Simulation summary

formula & symmetry & case & experiment & functional & result \\
\hline
Gd$_{3}$ScC (gadolinium scandium carbide) & Pm-3m & same cell size and shape as Gd$_{3}$ScO & - & sX-LDA & maximum site-projected spin moment 7.219 μ_B \\
CrB & Cmcm & +0.75% shear strain between [001] and [010] & - & CHGNet 0.3.0 (machine-learned potential) & lowest Γ-point phonon frequency excluding acoustic modes (imaginary reported as negative) 140.8 cm⁻¹ \\
KOsF$_{6}$ (potassium osmium fluoride) & R-3 & - & volume = 15.14 Å³/atom (diffraction) & r²SCAN & average volume per atom 14.6 Å³/atom \\
ordered TiNbSe$_{0.5}$S$_{0.5}$ & Imma & shear strain of +1.12% between the [010] and [001] directions & - & BEEF-vdW & calculated band gap 0.00 eV \\